First-principles data

According to HISS, the (100) β-platinum dioxide surface (film thickness 13.4 Å) has a calculated lowest direct bandgap of 1.020 eV.
According to DFT-HSE06, the (11-20) surface of HgZn3Se4 [P3m1] (8.1 Å film) has a calculated lowest direct bandgap of 2.402 eV.
According to SCAN+rVV10, the (100) Rb₄KF₅ surface [I4/m] (film thickness 8.8 Å) has a calculated lowest direct bandgap of 5.368 eV.
According to HSE06+D3, a sheet of TiSn₃S₇Se [Pm] (layer count 1) has a calculated lowest direct bandgap of 1.585 eV.
According to LAK, the (112̄0) CdAlAsSe surface [R3m] (film thickness 8.2 Å) has a calculated lowest direct bandgap of 2.276 eV.
At the GAM level, the (112̄0) Al₅P₂AsSb₂ surface [R3m] (film thickness 8.2 Å) shows a calculated lowest direct bandgap of 1.407 eV.
At the HISS+SOC level, AsNbO4 [P-1] shows a calculated lowest direct bandgap of 4.792 eV and a hole eff. mass (directional harmonic avg.) of 1.540 m_0.
According to DFT-HSE06, the (010) CdZnO₂ surface [Pna2₁] (film thickness 13.7 Å) has a calculated lowest direct bandgap of 1.955 eV.
According to HSEsol, a (100) film of CsAgBr₂ (roughly 10 Å in thickness, outermost Ag sites occupied by Li) has a calculated lowest direct bandgap of 4.447 eV.
At the HSEsol level, SnGeBi4Te8 [P2/m] shows a calculated lowest direct bandgap of 0.896 eV and a hole eff. mass (directional harmonic avg.) of 0.318 m_0.
According to DFT-HSE06, the (101) BeAg₂I₄ surface [I4̄2m] (film thickness 5.6 Å) has a calculated lowest direct bandgap of 3.984 eV.
At the r²SCAN+D3(BJ) level, the (010) InAl₂NAs₂ surface [Cm] (film thickness 7.5 Å) shows a calculated lowest direct bandgap of 1.529 eV.
At the HISS level, the (112̄0) InGa₂AlP₄ surface [P3m1] (film thickness 5.9 Å) shows a calculated lowest direct bandgap of 2.133 eV.
According to SG4, BaV₂F₁₂ [P1] has a calculated lowest direct bandgap of 3.130 eV.
At the HISS level, lanthanum disilicate [C2/m] shows a calculated lowest direct bandgap of 7.155 eV.
According to HISS, the (10-11) surface of KSnF3 [R-3] (21.4 Å film) has a calculated lowest direct bandgap of 5.056 eV.
At the DFT-HSE06 level, the (112̄0) delafossite ScAgO₂ surface (film thickness 9.6 Å) shows a calculated lowest direct bandgap of 3.679 eV.
At the DFT-HSE06 level, YZnSbO [P4/nmm] shows a calculated lowest direct bandgap of 1.257 eV.
According to DFT-HSE06, Mg₂Cd₃Te₅ [C2] has a calculated lowest direct bandgap of 2.195 eV. In the lab, Cd0.6Mg0.4Te (alloy, F-43m) shows a band gap of 2.35 eV (film, 5 K).
According to DFT-HSE06, the (001) surface of orthorhombic LaYO3 [Pnma] (11.7 Å film) has a calculated lowest direct bandgap of 4.379 eV.
According to DFT-PBEsol, MgY₂F₈ [C2/m] has a calculated lowest direct bandgap of 7.314 eV.
According to DFT-r2SCAN, the (112̄0) lutetium oxyselenide surface [P6₃/mmc] (film thickness 3.7 Å) has a calculated lowest direct bandgap of 3.021 eV.
According to vdW-DF-cx, Mg2SnSiP4 [I-4] has a calculated lowest direct bandgap of 1.641 eV.
According to DFT-HSE06, the (112̄0) Cd₄ZnSTe₄ surface [R3m] (film thickness 6.6 Å) has a calculated lowest direct bandgap of 2.311 eV.